Computed values

When a neutral silicon antisite on the tin site in Nb₄C₂SiSn (space group P6̄m2) (32-atom supercell, referenced to the pure elements) is calculated with MACE-MPA-0 (machine-learned potential), the E_form is -0.25 eV.
When RuRh₂Co (space group P4/mmm) is calculated with PBEsol, the c12 is 107.4 GPa, the c13 is 200.6 GPa, the c33 is 420.4 GPa, the c44 is 210.7 GPa, the maximum local spin moment is 1.663 μ_B and the VRH Poisson's ratio is 0.247.
We ran BEEF-vdW on α-PbO2-type SnO₂ (space group Pbcn) and found that its calculated energy band gap is 1.55 eV. When SnO2 (Pbcn) is measured, the band gap is 3.74 eV (film, optical transmission).
We ran PBEsol on a neutral hafnium antisite on the cobalt site (10-fold site) in HfCoSn (space group P6̄2c) (supercell of 36 atoms) and found that its density of electronic states g(E) within roughly 0.4 eV on either side of the Fermi level is 0.530 states/eV per atom.
When the neutral germanium vacancy (9-fold site) in Y₅Ge₃ (space group Fmmm) (supercell of 32 atoms) is calculated with HSE06, the density of electronic states g(E) within roughly 0.4 eV on either side of the Fermi level is 0.770 states/eV per atom.
When a substitutional antimony impurity at the selenium site (next to 4 Hg) in MgHg₃Se₂Te₂ (space group Pmm2) (site fraction 1/8) is calculated with mBEEF, the energy of substitution is 0.87 eV.
We ran r2SCAN on ZrTaIr₆ (space group P4/mmm) and found that its unit-cell edge length a is 5.557 Å and its lattice parameter c is 3.920 Å.
We ran PBEsol on the (112̄0) surface plane of RbLi₂SbBr₆ (space group R3̄) (10.3 Å thick film) and found that its average nearest-neighbor distance is 2.668 Å, its vertical distance between the film's topmost and bottommost nuclei is 9.267 Å and its minimum atomic pair distance r_min is 2.427 Å.
We ran vdW-DF2 on the (001) surface plane of orthorhombic NiSi (space group Pnma) (8.3 Å thick film) and found that its surface energy per unit area is 1.34 J/m².
We ran WC on the (112̄0) surface plane of RbKAg₂Te₂ (space group P3̄m1) (7.1 Å thick film) and found that its conduction band minimum below the vacuum level is 2.70 eV.
We ran PET-MAD-S 1.6 (machine-learned potential) on a substitutional platinum impurity at the titanium site in MoSi2-type Ti₂Pd (site fraction 1/18) and found that its energy of substitution is -1.13 eV.
We ran PBEsol on MgRh₂Si (space group Fm3̄m) and found that its atomic volume is 13.1 Å3/atom.